First-principles data

alpha-strontium phosphate in No. 166 / BLYP / B0: 75 GPa [lab value: bulk modulus 89.5 GPa (powder, room-temperature synchrotron XRD in multianvil press to 20 GPa)]